Ti₄W₅ intermetallic (I4/mmm), uniaxially strained by +3.6% along [100] by HSE => volume 16 Å3/atom
tungsten dioxide (R3m) by vdW-DF-cx => volume 11 Å3/atom [measured: WO2 (P21/c): volume 11.09 Å³/atom (diffraction)]
Cs₂ZnGeSe₄ (P4/nbm) by HSE => volume 32 Å3/atom
Ag₂CoGeSe₄ (Pmn2₁), FM configuration by GGA-PBEsol => volume 23 Å3/atom
Bi2O2Se (I4/mmm) by vdW-DF2 => volume 21 Å3/atom [measured: volume 18.49 Å³/atom (diffraction)]
Li₂AlGaTe₄ (lithium aluminum gallium telluride) (Pc) by GAM => volume 32 Å3/atom
K₂N₂Cl (C2/m), uniaxially strained by +2.25% along [100] by r²SCAN => volume 24 Å3/atom
In₃Sb₂As (I4̄m2) by r²SCAN => volume 33 Å3/atom
AuPd₄ intermetallic (I4/mmm) by PET-OMat-S (machine-learned potential) => volume 16 Å3/atom
AlCo₂Cu₅ intermetallic (C2/m) by GGA-PBEsol => volume 11 Å3/atom
Ba2LaCoO6 (Fm-3m), -1% biaxial strain in the (001) plane by GGA-PBEsol => volume 14 Å3/atom
cubic Laves phase PuAl₂ by GGA-PBEsol (remark: not the ground state) => volume 19 Å3/atom